Bi3 In1 S6 (Cmc2_1, orthorhombic) was studied in BEEF-vdW, where its calculated widest gap near the Fermi level equals 1.671 eV and its calculated gap between filled and empty levels equals 1.671 eV. Within r²SCAN+D3(BJ)-ATM, Ge1 Hf2 O8 Sn1 (Pm, monoclinic) is found to have a calculated widest gap near the Fermi level of 2.911 eV and a calculated gap between filled and empty levels of 2.911 eV. Within r2SCAN, substitutional N on the Se site (site 2 of 4) in Cd1 S2 Se4 Zn5 (P1, triclinic) (on 1 of 8 sublattice sites) is found to have a calculated widest gap near the Fermi level of 1.613 eV and a calculated gap between filled and empty levels of 0.000 eV. Substitutional Be on the Sb site in rhombohedral antimony tritelluride (on 1 of 14 sublattice sites) was studied in HSE06+D3(BJ), where its calculated widest gap near the Fermi level equals 0.676 eV and its calculated gap between filled and empty levels equals 0.000 eV. Measurements on undoped Sb2Te3 (rhombohedral, R-3m) find a band gap of 0.3 eV. A neutral H interstitial in LiBa4Ta3O12 (Im-3m) (40-atom cell) was studied in MGGAC, where its calculated widest gap near the Fermi level equals 3.470 eV and its calculated gap between filled and empty levels equals 0.000 eV. Within HISS, substitutional In on the Mn site in cubic thallium manganese trichloride (on 1 of 6 sublattice sites) is found to have a calculated widest gap near the Fermi level of 1.542 eV, a calculated gap between filled and empty levels of 0.818 eV, a net spin moment of the cell of 4 μB and a largest spin moment on one atom of 4.596 μB. Substitutional As on the Ge site in yttrium oxyorthogermanate (Y2GeO5) (C2/c, monoclinic) (on 1 of 4 sublattice sites) was studied in DD-RSH-CAM (remark: doubtful), where its calculated widest gap near the Fermi level equals 3.850 eV. Within HSE06, substitutional Ag on the Sn site in Ca2 Sn1 Te3 (C2/m, monoclinic) (on 1 of 5 sublattice sites) is found to have a calculated widest gap near the Fermi level of 1.876 eV and a calculated gap between filled and empty levels of 0.000 eV. Within HSE06+D3(BJ), substitutional As on the P site (site 2 of 2) in Hg1 P2 (Cm, monoclinic) (on 1 of 24 sublattice sites) is found to have a calculated widest gap near the Fermi level of 0.704 eV and a calculated gap between filled and empty levels of 0.704 eV. Substitutional Se on the S site (2-fold site) in sodium metathioborate (NaBS2) (R-3c, rhombohedral) (on 1 of 24 sublattice sites) was studied in LDA, where its calculated widest gap near the Fermi level equals 2.487 eV and its calculated gap between filled and empty levels equals 2.487 eV. Ga substituting for Zn (site 1 of 2) in ZnAs2 (P21/c) (1 in 16) was studied in rev-vdW-DF2, where its calculated widest gap near the Fermi level equals 0.246 eV and its calculated gap between filled and empty levels equals 0.000 eV. Experimentally, undoped ZnAs2 (P21/c) has a band gap of 0.92 eV. Substitutional Fe on the vanadium site in alpha-vanadia (Pmmn, orthorhombic) (on 1 of 8 sublattice sites) was studied in DD-r²SCANH, where its calculated widest gap near the Fermi level equals 3.005 eV, its calculated gap between filled and empty levels equals 3.005 eV, its net spin moment of the cell equals 3 μB and its largest spin moment on one atom equals 2.161 μB. In experiments on undoped V2O5 (Pmmn), the band gap is 2.34 eV. Within DD-r²SCANH, substitutional S on the O site (site 2 of 3) in La2 Lu1 O6 Y1 (P2_1/c, monoclinic) (S doping level: 4.17%) is found to have a calculated widest gap near the Fermi level of 6.535 eV and a calculated gap between filled and empty levels of 6.535 eV. Substitutional Cl on the Se site (site 1 of 3) in a sheet of In6 S2 Se3 Te1 (Cl doping level: 16.7%) was studied in HSE06, where its calculated widest gap near the Fermi level equals 1.822 eV and its calculated gap between filled and empty levels equals 0.000 eV. Within HSE06+D3(BJ), substitutional Bi on the S site (next to 1 Mo and 2 Ti) in Mo2 S3 Se3 Ti1 (Cm, monoclinic) (on 1 of 9 sublattice sites) is found to have a calculated widest gap near the Fermi level of 0.659 eV. Within HSE06, Ge substituting for O (site 1 of 4) in Ba2ZnO3 (C2/c) (1 in 12) is found to have a calculated widest gap near the Fermi level of 1.793 eV and a calculated gap between filled and empty levels of 1.793 eV. Within RS-DDH, As substituting for Sb in Lu3Au3Sb4 (I-43d) (1 in 16) is found to have a calculated widest gap near the Fermi level of 0.842 eV and a calculated gap between filled and empty levels of 0.842 eV. Within HSE06, substitutional Cd on the Zn site (next to 4 Se) in S1 Se3 Zn4 (Amm2, orthorhombic) (on 1 of 16 sublattice sites) is found to have a calculated widest gap near the Fermi level of 2.374 eV and a calculated gap between filled and empty levels of 2.374 eV. Within r²SCAN+rVV10, Sr substituting for Bi (site 2 of 2) in GeBi4Te7 (P-3m1) (1 in 16) is found to have a calculated widest gap near the Fermi level of 0.758 eV and a calculated gap between filled and empty levels of 0.000 eV. As measured, undoped GeBi4Te7 (P-3m1) has a band gap of 0.21 eV (powder, temperature dependence of resistivity in the intrinsic region). Substitutional Ca on the Mg site in Al1 Mg1 N1 O1 (Pca2_1, orthorhombic) (on 1 of 8 sublattice sites) was studied in DD-RSH-CAM, where its calculated widest gap near the Fermi level equals 5.515 eV and its calculated gap between filled and empty levels equals 5.515 eV. Ca1 Se4 Y2 (P2/m, monoclinic) was studied in r²SCAN0, where its calculated widest gap near the Fermi level equals 2.930 eV and its calculated gap between filled and empty levels equals 2.930 eV. Ac1 I1 O2 Sr1 (I4mm, tetragonal) was studied in DD-r²SCANH, where its calculated widest gap near the Fermi level equals 5.228 eV and its calculated gap between filled and empty levels equals 5.228 eV. Au substituting for Hg in Ag2HgSiSe2Te2 (C2) (1 in 4) was studied in HSE06, where its calculated widest gap near the Fermi level equals 0.725 eV and its calculated gap between filled and empty levels equals 0.000 eV. Within HSE06, substitutional Sc on the Ag site in chalcopyrite AGS (I-42d, tetragonal) (on 1 of 16 sublattice sites) (remark: doubtful: a hybrid seldom loses a moment, so this one has probably kept a false state from its start) is found to have a calculated widest gap near the Fermi level of 1.762 eV, a net spin moment of the cell of 0.000 μB and a largest spin moment on one atom of 0.548 μB. As measured, undoped AgGaS2 (chalcopyrite, I-42d) has a band gap of 2.63 eV (direct).